* NaLi2TaTe4 (P-42m): G0W0 from r2SCAN, before the exciton calculated band gap by G0W0, before the exciton 3.36 eV
* Rb₃Ba₂BiI₄ (R-3m, #166): DFT-r2SCAN formation energy -1.7 eV per atom
* RbEuO2 (R-3m): the Hubbard-I limit (on PBEsol, with multiplets scaled to measurement) charge-transfer energy from the filled bands to the 4f shell 3.15 eV, valence of the lanthanide in the Hubbard-I limit 3
* MnV₂O₆ (manganese(II) metavanadate) (C2/m, #12): DFT-PBE density 3.42 g/cm³, energy above competing phases 19 meV/atom, cohesive energy 5.90 eV/atom
* Ra₂CaCl₆ (Fm-3m, #225): r2SCAN+rVV10 density 4.65 g/cm³, energy above competing phases 112 meV/atom, cohesive energy 4.30 eV/atom
* Sr₃CaCu₂ (Pm, #6): DFT-r2SCAN volume 36 Å³ per atom
* CsMgBr₃ (caesium magnesium bromide) (P6₃/mmc, #194): r2SCAN+rVV10 volume 32 Å³ per atom
* Li4SiSe4 (I-42m): DFT-HSE06 calculated least direct gap 4.09 eV
* Sc4Hf3O12 (P-1): DFT-PBE magnetic moment 0.0 μB per atom
* Zr₅S₉Cl₂ (C2/m, #12): r2SCAN+rVV10 formation energy -1.8 eV per atom
* SrHS(OH) (P21/m): r2SCAN+rVV10 volume 16 Å³ per atom
* Zr5FeSn2 (I4/mcm): DFT-r2SCAN formation energy -0.4 eV per atom
* FeTeBr₇ (P1, #1): r2SCAN+rVV10 density 4.19 g/cm³, energy above competing phases 4 meV/atom, cohesive energy 2.50 eV/atom
* Mo₃SeBr₇ (P3m1, #156): r2SCAN+U+rVV10 largest atomic moment 2.33 μB, magnetisation 0.00 T
* Sr₃Cu₂H₉ (P-3m1, #164): DFT-r2SCAN density 4.26 g/cm³, energy above competing phases 41 meV/atom, cohesive energy 2.84 eV/atom, states at Fermi level 0.22 per eV per atom
* Rb2Cr3O6 (P-31m): r2SCAN+U density 4.67 g/cm³, energy above competing phases 81 meV/atom, states at Fermi level 0.20 per eV per atom
* LiHf₂Ir₅B₂ (P4/mbm, #127): DFT-PBE volume 13 Å³ per atom
* Rb₂LiFeCl₆ (Fm-3m, #225): r2SCAN+U+rVV10 magnetic moment 0.0 μB per atom
* GdPtCd (P-62m, #189): DFT-r2SCAN density 11.74 g/cm³, energy above competing phases -37 meV/atom, cohesive energy 4.51 eV/atom, states at Fermi level 0.59 per eV per atom
* NaMnGa₂O₅ (C2/m, #12), double counting: following, kelvin: 600: PBEsol+DMFT at 600 K magnetic ions' share of the states at the poorer edge of the gap by DMFT, taken as 0 if there is no gap or a wide band sets it 60 %, mean lasting moment of the Mn atoms by DMFT 3.9 μB
* Hf₃N₄ (trihafnium tetranitride) (Pnma, #62), start: r²SCAN: GW (G0W0 from r2SCAN) calculated band gap 2.0 eV; vs experiment: Hf3N4 (cubic Th3P4 type, I-43d): band gap = 1.8 eV (nearly direct; spectroscopy combined with theory, soft X-ray spectroscopy)
* BeCO₃ (beryllium carbonate) (R3c, #161): r2SCAN+rVV10 bulk modulus 46 GPa
* Zr₅CuSn₃ (P6₃/mcm, #193): PET-MAD corrected by r2SCAN heat of fusion per volume of the cold crystal 2.88 kJ/cm³
* Ga₄B₆O₁₅ (R3, #146): DFT-r2SCAN magnetic moment 0.0 μB per atom